formula  symmetry  system  method  remark  result  expt.
Sn3PtTe8  P-3m1  -  PBE+rVV10L  -  density of states within about 0.4 eV of the Fermi level 0.575 states/eV per atom  -
nickel monosilicide  Pnma, #62  in the unit cell of TiSi  PBEsol  -  density of states within about 0.4 eV of the Fermi level 0.577 states/eV per atom  -
Ge2Si5C5  Cm  -  r2SCAN+D3(BJ)  -  density of states within about 0.4 eV of the Fermi level 0.119 states/eV per atom  -
Ti8Si5Ge3  Cm, #8  under 4 GPa pressure  revTPSS  -  density of states within about 0.4 eV of the Fermi level 0.537 states/eV per atom  -
VTa2C3  C2/c, #15  -  PBEsol  -  density of states within about 0.4 eV of the Fermi level 0.437 states/eV per atom; energy relative to the Immm order -1.572 meV/atom  -
Hf2WMo3N6  P3m1  at 6 GPa  WC  -  density of states within about 0.4 eV of the Fermi level 0.352 states/eV per atom  -
SnRuSr2O6  P4/mbm, #127  -  LDA  -  density of states within about 0.4 eV of the Fermi level 0.372 states/eV per atom; spin polarisation near the Fermi level -2.01 %; largest spin moment on one atom 0.543 μB  -
Mo3ReS5Se3  Pm  +1.5% biaxial strain in the (001) plane  r2SCAN+rVV10  -  density of states within about 0.4 eV of the Fermi level 0.284 states/eV per atom  -
Nb8CN7  C2/m  -1% uniaxial strain along [100]  r2SCAN  -  density of states within about 0.4 eV of the Fermi level 0.265 states/eV per atom; energy relative to the unstrained cell 1.639 meV/atom; uniaxial stress, positive in tension -4.957 GPa  -
Cd2Re2O7  Fd-3m  -  PBE  -  density of states within about 0.4 eV of the Fermi level 0.571 states/eV per atom; spin polarisation near the Fermi level -5.75 %; largest spin moment on one atom 0.439 μB  -
pyrite-type copper disulfide  -  -3% uniaxial strain parallel to [111]  rSCAN  -  density of states within about 0.4 eV of the Fermi level 0.495 states/eV per atom  -
Sn4SSe6Te  Pm, #6  -  LDA  -  density of states within about 0.4 eV of the Fermi level 0.221 states/eV per atom  -
NbRuN2  P-6  at 3 GPa  vdW-DF  -  density of states within about 0.4 eV of the Fermi level 0.617 states/eV per atom  -
NbHf2Sr3O9  P4/mmm, #123  -  r2SCAN  -  density of states within about 0.4 eV of the Fermi level 0.156 states/eV per atom  -
NbTaSe5  P2/m, #10  -  r2SCAN  -  density of states within about 0.4 eV of the Fermi level 0.561 states/eV per atom  -
NbV3Li3O8  C2/m, #12  biaxially strained by -1.5% in the (001) plane  PBEsol  -  density of states within about 0.4 eV of the Fermi level 0.455 states/eV per atom; spin polarisation near the Fermi level 10.73 %; largest spin moment on one atom 1.370 μB; energy relative to the unstrained cell 4.023 meV/atom; mean in-plane stress, positive in tension -4.076 GPa  -
CsSe2O6  R-3m, #166  in the unit cell of CsTe2O6  LDA  doubtful  density of states within about 0.4 eV of the Fermi level 0.278 states/eV per atom  -
MoWN2  R3, #146  -  PBEsol  -  density of states within about 0.4 eV of the Fermi level 0.449 states/eV per atom; shear modulus (Hill average) 248.1 GPa; Young's modulus (Hill average) 616.0 GPa; elastic constant C11 642.2 GPa; elastic constant C12 240.8 GPa; elastic constant C13 251.7 GPa  -
Nb2AsP  Cm, #8  -4.5% uniaxial strain parallel to [100]  r2SCAN  -  density of states within about 0.4 eV of the Fermi level 0.231 states/eV per atom; energy relative to the unstrained cell 23.39 meV/atom; uniaxial stress, positive in tension -9.956 GPa  -
Zr3Mn8Si  P3m1  -  PBEsol  -  density of states within about 0.4 eV of the Fermi level 1.214 states/eV per atom; spin polarisation near the Fermi level 1.55 %; largest spin moment on one atom 0.668 μB  -
TiVSi2  Pmm2  +2.4% biaxial strain in the (010) plane  TPSS  -  density of states within about 0.4 eV of the Fermi level 0.689 states/eV per atom  -
Rh2CuP2I2  F-43m, #216  -  PBEsol  doubtful  density of states within about 0.4 eV of the Fermi level 0.550 states/eV per atom  -
In2Ag9Au  Cmmm, #65  +0.8% uniaxial strain parallel to [100]  PBE  -  density of states within about 0.4 eV of the Fermi level 0.292 states/eV per atom  -
Zn2MnLa  P4/mmm, #123  nonmagnetic calculation  PBEsol  -  density of states within about 0.4 eV of the Fermi level 1.513 states/eV per atom; energy relative to the ferromagnetic start 810.1 meV per Mn atom  -
WZr4HfN6  Pm, #6  -  PBEsol  -  density of states within about 0.4 eV of the Fermi level 0.339 states/eV per atom  -
GeSi8C3  Cm, #8  uniaxial strain ∥ [001]: +2%, transverse dimensions constant  rev-vdW-DF2  -  density of states within about 0.4 eV of the Fermi level 0.120 states/eV per atom  -
Pd8In3Bi  P-6m2  on the lattice of Ni8In3Bi  PBEsol  -  density of states within about 0.4 eV of the Fermi level 0.359 states/eV per atom  -
Fe2PtPd  P4/mmm  no spin  PW91  -  density of states within about 0.4 eV of the Fermi level 2.068 states/eV per atom  -
CuMnSb  I-4m2  -4.5% uniaxial strain along [100]  PBE  -  density of states within about 0.4 eV of the Fermi level 0.337 states/eV per atom; largest spin moment on one atom 4.294 μB  unstrained CuMnSb (cubic half-Heusler, F-43m): ordered moment = 3.95 μB (for Mn)
CoNiGe4  P4/nmm  -  WC  -  density of states within about 0.4 eV of the Fermi level 0.418 states/eV per atom  -
NbSi7C8  Cm, #8  -  PBEsol  -  density of states within about 0.4 eV of the Fermi level 0.183 states/eV per atom  -
Nb2ZrN3  P-62m, #189  -  PBE  -  density of states within about 0.4 eV of the Fermi level 0.341 states/eV per atom  -